We ran AM05 on a neutral V_In center in In2 Se5 in I4/m, No. 87 (In-rich limit, 28-atom supercell) (remark: doubtful: it includes the strain energy of another functional's geometry) and found that its energy of formation is 3.74 eV.
When the (10-10) surface of Ta3W4Mo2 in P-3m1 (7.8 Å film) is calculated with DFT-r2SCAN, the surface formation energy is 3.45 J m⁻².
When InCoF6 in R-3 is calculated with OFR2, the spin polarization P close to the Fermi level is -83.85 % and the largest local magnetic moment (spin contribution) is 3.125 μB.
We ran HSE12s on a neutral V_Zr center in Ca1 Fe4 Si4 Zr1 in P4/mmm, No. 123 (cell size N_atoms = 40) (remark: doubtful) and found that its electronic DOS in a window of about ±0.4 eV centered on the Fermi energy is 0.298 states/eV per atom and its total spin moment m_s of the cell is 42.14 μB.
We ran DFT-r2SCAN on an Au_Pd center (next to 4 La and 8 Pd) in Bi1 La1 Pd6 in P4/mmm, No. 123 (1 in every 24 substituted) and found that its substitution energy is 0.17 eV.
When the (010) face of B1 Rh2 in Pnma, No. 62 (7.5 Å slab) is calculated with r2SCAN+D3(BJ), the surface formation energy is 2.49 J m⁻².
Measurements on V2O5 (Pmmn) find an optical gap of 2.3 eV (orthorhombic layered (Pmmn), single crystal, 300 K, transmission EELS). When α-divanadium pentoxide in Pmmn, No. 59 is calculated with DFT-r2SCAN, the calculated largest spacing between adjacent energy levels near the Fermi level is 2.028 eV and the calculated energy gap between occupied and unoccupied states is 2.028 eV.
When the (0001) face of Mn3 Ni1 in P63/mmc, No. 194 (3.9 Å slab) is calculated with PET-OMat-S (machine-learned potential), the surface formation energy is 2.37 J m⁻².
We ran r2SCAN+SOC on the (10-10) surface of MgLaPd2Ge2 in P-3m1 (7.5 Å film) and found that its electronic DOS in a window of about ±0.2 eV centered on the Fermi energy is 0.519 states/eV per atom.
We ran PET-MAD-S 1.6 (machine-learned potential) on As substituting for Te (site 1 of 2) in Pb5S2Te3 in C2/m (1 in 9) and found that its substitution energy is 0.84 eV.
We ran DFT-PBEsol on an As_O center (site 1 of 2) in tetragonal trilead tetraoxide (1 in every 16 substituted) and found that its total spin moment m_s of the cell is 0.926 μB and its largest local magnetic moment (spin contribution) is 0.304 μB.
When a Li_Ge center in Fe3 Ge1 in Pm-3m, No. 221 (1 in every 8 substituted) is calculated with PBEsol+DMFT, the largest lasting magnetic moment of any d shell in the paramagnetic regime is 1.833 μB and the largest unscreened (instantaneous) d-shell local moment is 2.349 μB.